Calculated properties

VTiRh6 [P4/mmm] by PET-MAD-S 1.6 (machine-learned potential) → volume 13.7 Å³ per atom
Tl2CdSnTe4 [I-42m] by DFT-PBEsol → volume 40.8 Å³ per atom
HfCoGe [No. 129] by MACE-MPA-0 (machine-learned potential) → elastic constant C44 66.06 GPa, Poisson's ratio (Hill average) 0.294, longitudinal speed of sound in a polycrystal 4.846 km/s, transverse speed of sound in a polycrystal 2.619 km/s, elastic Debye temperature 348.5 K
SrLaAgGe [No. 216] by DFT-PBEsol → formation energy -0.49 eV per atom
AgInSiSe4 [No. 82] by DFT (r2SCAN) → volume 26.1 Å³ per atom
ordered Ba0.5Sr0.25Ca0.25Te [No. 65] by DFT-PBEsol (remark: doubtful) → electron effective mass 0.34 electron masses
WSn3S3Se5 [No. 156] by rVV10 → lowest optical phonon at the zone centre (negative if imaginary) 15.63 cm⁻¹
MgTi [No. 67] by PET-OMAD-S (machine-learned potential) → volume 19.1 Å³ per atom
BaMg2Au [No. 63] by DFT (r2SCAN) (remark: without LO-TO splitting) → highest zone-center phonon 238 cm⁻¹
NaCl-type InTe, -2.4% biaxial strain in the (111) plane by DFT-PBEsol (remark: without LO-TO splitting) → highest zone-center phonon 96 cm⁻¹
wurtzite-derived Zn3MoN4 by HISS → volume 12.0 Å³ per atom; vs measured: volume = 12.33 Å³/atom (295 K, diffraction)
V6Pd2CuAu [Amm2], -3% uniaxial strain along [001] by DFT-PBEsol → calculated band gap 0.00 eV